First-principles data

| crystal | space group | observed | functional | modulus of rigidity (G) [GPa] | Young's modulus [GPa] |
|---|---|---|---|---|---|
| hexagonal Ni3GaTe2 | P6_3/mmc | - | r2SCAN | 23 | 58 |
| TlZrF7 | P21/c | - | PBEsol | 29 | 73 |
| rhombohedral PdZr8P4Se8 | R-3m | - | r2SCAN | 35 | 91 |
| trigonal Li5Hf3N6 | P31m | - | r2SCAN | 96 | 235 |
| InGaSbAs | P3m1 | - | r2SCAN+rVV10 | 31 | 79 |
| Zr2W3Re | Pmma | - | r2SCAN | 94 | 248 |
| trigonal CaMgBiI | P-3m1 | - | r2SCAN+rVV10 | 13 | 33 |
| rhombohedral Tm6Ta5C11 | R-3m | - | r2SCAN | 165 | 396 |
| cubic nickel beryllide | Pm-3m | Young's modulus 186 GPa (B2) | r2SCAN | 69 | 187 |
| tetragonal Sc7As3Se | P4/nmm | - | r2SCAN | 58 | 143 |
| Zr36Ni11BiN12 | Pmm2 | - | r2SCAN | 81 | 209 |
| orthorhombic RbCu2TaTe4 | Ama2 | - | r2SCAN+rVV10 | 9 | 24 |
| tetragonal chromium(III) tantalate | P-42_1m | CrTaO4 (alloy, P42/mnm): shear modulus 107 GPa, Young's modulus 268 GPa | r2SCAN | 116 | 299 |
| trigonal Ta7B2C6 | P-3m1 | - | r2SCAN | 225 | 553 |
| triclinic Lu8Si4O19(O2) | P1 | - | r2SCAN | 61 | 154 |
| Ti14Sn4TaMoO40 | P-1 | - | r2SCAN | 100 | 257 |
| tetragonal CsRh10Al8Te2 | I4/mmm | - | r2SCAN | 60 | 147 |
| Cs3CuU4V4O24 | P1 | - | r2SCAN | 20 | 52 |
| Fe2P-type Pt2Ge | - | - | r2SCAN | 36 | 101 |
| cubic NaSrTaSiO6 | F-43m | - | r2SCAN | 138 | 344 |
| tetragonal K3W5O15 | P4/mbm | - | r2SCAN | 124 | 311 |
| fischesserite (Ag3AuSe2) | - | - | r2SCAN+rVV10 | 15 | 41 |
| Ta3Co3GaSiAs | C2221 | - | r2SCAN | 115 | 290 |
| orthorhombic Lu3AlC3 | Pnma | - | r2SCAN | 80 | 199 |
| triclinic Sr10CoFe4Mo5O30 | P-1 | - | r2SCAN+U | 47 | 128 |
| monoclinic Ni5Al6O8(AsO4)4 | C2/m | - | r2SCAN+U | 94 | 238 |
| tetragonal Ti2Co | I4/mmm | - | r2SCAN | 78 | 198 |
| orthorhombic Pd6Au3H | Pmmn | - | r2SCAN | 31 | 87 |
| hexagonal Zr5Sn4 | P6_3/mcm | - | r2SCAN | 68 | 170 |
| tetragonal ordered Mg0.5Zn0.5Te | P-4m2 | - | r2SCAN+rVV10 | 17 | 46 |
| BaCoAl4 | Pmma | - | r2SCAN | 43 | 103 |
| tetragonal titanium diantimonide | I4/mcm | - | r2SCAN | 55 | 137 |